How well do first-principles methods describe NiCoP4O12 (C2/c)?

### Volume
| source | value | notes |
|---|---|---|
| r²SCAN+U | 11.74 Å³/atom | calculated |
| lab | 11.67 Å³/atom | diffraction |